First-principles data

Calculations on ordered Mg0.5Cd0.5Te0.25Se0.75 in C2, No. 5 with HSEsol yield a static dielectric constant κ of 8.1.
With r2SCAN+rVV10, we obtain for a (22-3)-oriented AsPSiZn surface in Cc, No. 9 a surface energy per unit area of 1.06 J/m².
Calculations on InIr2Y2 in Immm, No. 71 with r2SCAN yield a mass density of 10.45 g/cm³, a signed distance to the hull of all other phases (positive above) of -24 meV atom⁻¹, a cohesive energy per atom of 5.82 eV per atom and a DOS(EF) of 0.68 per eV per atom.
Calculations on the (10-1) surface of Cu5Au4Al in P-1 with r2SCAN yield a surface energy per unit area of 1.23 J/m².
With r2SCAN+U, we obtain for Cu5O10V2 in P-1, No. 2 an average volume per atom of 11.6 Å³/atom. In the lab, Cu5O10V2 (P21/c) shows a volume of 11.50 Å³/atom (diffraction).
Calculations on Li2CaSiO4 in I-42m (temperature: 300) with Boltzmann equation in the hybrid HSE06 yield an average lattice thermal conductivity at room temperature from the Boltzmann transport equation (HSE06) of 6.52 W/(m·K), a phonon thermal conductivity κph in the direction where it is lowest, from the Boltzmann equation with HSE06 at room temperature of 4.76 W/(m·K), an anisotropy factor κ_lat(max)/κ_lat(min) at room temperature from the BTE with the HSE06 hybrid functional of 1.55, an average phonon linewidth-to-frequency ratio at room temperature from the Boltzmann transport equation with HSE06 of 2.10 % and a relative weight of the Wigner coherence term in κ_lat at room temperature (BTE with the HSE06 hybrid functional) of 6.00 %.
With r2SCAN, we obtain for LiCuGe in P-6m2 a current spin polarisation (positive for majority spin) of 0.00 %, a min. plasma freq. over all directions of 6.32 eV, a largest plasma energy ħω_p along any direction of 7.74 eV, a resistivity–MFP product of 10.8 10⁻¹⁶ Ω m², a ρ × λ (best axis) of 8.9 10⁻¹⁶ Ω m² and a resistivity times electron mean free path along the axis where the product is largest of 12.2 10⁻¹⁶ Ω m².
Calculations on a (112)-oriented BLiO4Si surface in I-4, No. 82 with r2SCAN+rVV10 yield a surface energy per unit area of 1.45 J/m².